| Crystal | Symmetry | Functional | Volume [Å³ per atom] | expt. |
|---|---|---|---|---|
| Zr2CuSe4 | Fd-3m | GGA-PBEsol | 22 | - |
| Na6O2BrCl | Fm-3m | GGA-PBEsol | 18 | - |
| Sc2GaN3 | P-3m1 | PET-OMAD-S (machine-learned potential) | 11 | - |
| MgSn3PbSe3Te2 | Cm | SevenNet-0 (machine-learned potential) | 29 | - |
| YCuCoP2 | I-4m2 | GGA-PBE | 14 | - |
| PbSb2O6-type CaSb2O6 | P-31m | GGA-PBEsol | 13 | volume 13.27 Å³/atom (294 K, diffraction) |
| W3Ti2SiC6 | P-62m | r²SCAN | 12 | - |
| HfTi2Si3C6 | Cm | GGA-PBE | 12 | - |
| titanium (Ti) | Cmcm | GGA-PBE | 17 | Ti (P63/mmc): volume 17.66 Å³/atom (diffraction) |
| zinc-blende tin carbide | - | GGA-PBE | 16 | - |
| TiMo | Cmmm | GGA-PBEsol | 15 | - |
| TiIrO4 | I-4m2 | SevenNet-l3i5 (machine-learned potential) | 12 | - |